Within LDA, Ge₃Si₂C (I4̄m2) (pressure: 10 GPa) is found to have a volume of 16 Å³ per atom. CsHgF (P4/nmm) was studied in PET-MAD-S 1.6 (machine-learned potential), where its formation energy equals -1.8 eV per atom. Within PBEsol, V2ZnPd5 (I4/mmm) is found to have a magnetic moment of 0.5 μB per atom. Within rev-vdW-DF2, La₂Rh₄NiPtB₂ (I4/mmm) (remark: doubtful: it includes the strain energy of another functional's geometry) is found to have a formation energy of -0.7 eV per atom. Within HSE06, ordered Mg₀.₅Cd₀.₅Cu₂O₃ (Pmm2) (remark: doubtful: a missing or small moment may come from starting with too little spin, or none) is found to have a calculated band gap of 0.0 eV. Within r²SCAN+rVV10, SrYCuSe₃ (Cmcm) is found to have a formation energy of -1.8 eV per atom. AlB₂N₂P (I4̄m2) (pressure: 20 GPa) was studied in r2SCAN (remark: doubtful: two programs disagree under PBEsol), where its lattice thermal conductivity along the c axis at 300 K equals 127.2 W/(m K). EuNiZnAl₂ (I4mm) was studied in HISS, where its magnetic moment equals 1.4 μB per atom. NbAs (I41md) was studied in LDA, where its volume equals 17 Å³ per atom. As measured, it has a volume of 17.39 Å³/atom (diffraction). Within r2SCAN, CaMgRh₂O₂ (Fmmm) is found to have a lowest optical phonon at the zone centre (negative if imaginary) of -136.0 cm⁻¹. Ga₂PBi (I4̄2d) was studied in MS2 (remark: doubtful: the gap is so narrow that the bands may be crossed or inverted), where its calculated band gap equals 0.1 eV. ordered Al₀.₅Ga₀.₅SbO₄ (P2) was studied in r2SCAN, where its calculated band gap equals 2.7 eV. Within r2SCAN, ordered Mg₀.₂₅Cd₀.₇₅Se₀.₂₅Te₀.₇₅ (P3m1) (+1.5% uniaxial strain parallel to [112̄0]) is found to have a lowest optical phonon at the zone centre (negative if imaginary) of 24.72 cm⁻¹. Within LDA, Rb₂NaZnF₆ (Fm3̄m) is found to have a volume of 14 Å³ per atom. Within PET-OMAD-S+D3(BJ) (machine-learned potential), SrAg₂Te₂ (I4/mmm) (remark: without LO-TO splitting) is found to have a highest zone-center phonon of 139 cm⁻¹. Within TASK, Li₂YRhO₄ (P2/m) is found to have a calculated band gap of 1.9 eV. Ba₂N₂Cl (C2/c) was studied in r2SCAN, where its mean distance from Ba to its 5 nearest neighbours equals 2.809 Å. BaSrI2Cl2 (R3m) was studied in r2SCAN, where its volume equals 39 Å³ per atom. Within r2SCAN, Na2YAgBr6 (R3) is found to have a static dielectric constant of 7. Within MACE-MPA-0 (machine-learned potential), Y2Sc2SeS3 (Pm) is found to have a volume of 21 Å³ per atom. V₇Pt (Im3̄m) was studied in MACE-MPA-0 (machine-learned potential), where its formation energy equals -0.2 eV per atom. Within HSE06, ordered Ga₀.₅Al₀.₅As₀.₇₅Sb₀.₂₅ (Cmm2) (+2% uniaxial strain parallel to [010]) is found to have a lattice constant a of 8.202 Å, a lattice constant b of 8.377 Å, a lattice constant c of 5.749 Å, a density of 4.540 g/cm³, a mean distance to the nearest neighbour of 2.499 Å and a shortest distance from Sb to its first shell of neighbours of 2.596 Å. Within MACE-MPA-0 (machine-learned potential), Pd₇Cd (Fm3̄m) (-2.4% uniaxial strain parallel to [110]) is found to have an energy relative to the unstrained cell of 4.048 meV/atom and a uniaxial stress, positive in tension of -3.591 GPa. TaTi3CN (Cm) was studied in HSE06, where its density of states within about 0.2 eV of the Fermi level equals 0.539 states/eV per atom. HfZr4S3Se7 (P3m1) (+2% uniaxial strain along [11-20]) was studied in HSE06+D3(BJ), where its calculated band gap equals 1.0 eV. ZnV₂O₆ (zinc metavanadate) (Amm2) was studied in SevenNet-l3i5+D3(BJ) (machine-learned potential), where its bulk modulus equals 59 GPa. Experiment gives ZnV2O6 (monoclinic ambient phase, C2/m) a bulk modulus of 129 GPa (300 K, high-pressure synchrotron powder XRD). Within optB88-vdW, ZrIr₂Pt (Cmmm) is found to have a density of states within about 0.4 eV of the Fermi level of 0.584 states/eV per atom. ZnAu₂Sn (Pm) was studied in SevenNet-l3i5 (machine-learned potential) (remark: doubtful: it relaxed to a cell whose proportions differ from the given one's by over 8%), where its formation energy equals -0.1 eV per atom. Within r²SCAN+SOC, KNaIn2Si2 (P4mm) is found to have a volume of 27 Å³ per atom. K2HfCl2I4 (C2/m) (+2.4% uniaxial strain along [001]) was studied in r2SCAN, where its mean electronic relative permittivity equals 3.457 and its long-wavelength refractive index (mean over directions) equals 1.859. AuCuSc₂Te₄ (I4̄2m) (same cell size and shape as AuCuIn₂Te₄) was studied in HISS, where its calculated smallest direct gap equals 1.891 eV. In₃Al₃P₂Sb₄ (P3m1) was studied in GAM (remark: without LO-TO splitting), where its highest zone-center phonon equals 403 cm⁻¹.